{"formula": "EuCrTeO6", "sg": "P-31c", "xc": "r2SCAN", "formation energy [eV/atom]": -2.17}
{"formula": "Mg3Rh2Au", "sg": "Cmmm", "xc": "r2SCAN", "formation energy [eV/atom]": -0.58}
{"formula": "HfNbB3", "sg": "Cmcm", "xc": "r2SCAN", "formation energy [eV/atom]": -0.97}
{"formula": "C10H9NO4", "sg": "P-1", "xc": "r2SCAN+rVV10", "formation energy [eV/atom]": -0.23}
{"formula": "PbCoRuO6", "sg": "P312", "xc": "r2SCAN+U", "formation energy [eV/atom]": -1.12}
{"formula": "ScCoIr2B", "sg": "P4/mmm", "xc": "r2SCAN", "formation energy [eV/atom]": -0.63}
{"formula": "Ti5TaRu4", "sg": "P4/mmm", "xc": "r2SCAN", "formation energy [eV/atom]": -0.67}
{"formula": "Mg3In2Ga2", "sg": "P-1", "xc": "r2SCAN", "formation energy [eV/atom]": -0.06}
{"formula": "C10H22Cl4N2Pd", "sg": "P21/c", "xc": "r2SCAN+rVV10", "formation energy [eV/atom]": -0.32}
{"formula": "PdPtZn", "sg": "Pm", "xc": "r2SCAN", "formation energy [eV/atom]": -0.46}
{"formula": "GdAl3(BO3)4 (gadolinium aluminum borate)", "sg": "C2", "xc": "r2SCAN", "formation energy [eV/atom]": -3.07}
{"formula": "C3H4N3ORbS3", "sg": "P-1", "xc": "r2SCAN+rVV10", "formation energy [eV/atom]": -0.41}
{"formula": "KBeTiS3", "sg": "Cmcm", "xc": "r2SCAN", "formation energy [eV/atom]": -1.46}
{"formula": "CaSc2Pd2", "sg": "P4/mbm", "xc": "r2SCAN", "formation energy [eV/atom]": -0.63}
{"formula": "Na2AgPdF6", "sg": "P1", "xc": "r2SCAN", "formation energy [eV/atom]": -2.04}
{"formula": "Y (yttrium)", "sg": "Fmm2", "xc": "r2SCAN", "formation energy [eV/atom]": 0.05}
{"formula": "L12 YPt3", "xc": "r2SCAN", "formation energy [eV/atom]": -1.06, "experimental value": "formation enthalpy = -348 kJ/mol (give or take 0.021, by direct synthesis calorimetry)"}
{"formula": "Mg2Au4Zn", "sg": "C2/m", "xc": "r2SCAN", "formation energy [eV/atom]": -0.36}
{"formula": "Fr2CuNbS4", "sg": "Fddd", "xc": "r2SCAN+rVV10", "formation energy [eV/atom]": -1.26}
{"formula": "C8H16B2CaN4", "sg": "Ccce", "xc": "r2SCAN+rVV10", "formation energy [eV/atom]": -0.12}
{"formula": "TlBiZnCl6", "sg": "P-31c", "xc": "r2SCAN+rVV10", "formation energy [eV/atom]": -1.27}
{"formula": "TiI3Br", "sg": "P21/m", "xc": "r2SCAN+rVV10", "formation energy [eV/atom]": -0.95}
{"formula": "CuIn5Se8", "sg": "C2", "xc": "r2SCAN+rVV10", "formation energy [eV/atom]": -0.64}
{"formula": "Ra2GdUO6", "sg": "Fm-3m", "xc": "r2SCAN+U", "formation energy [eV/atom]": -3.50}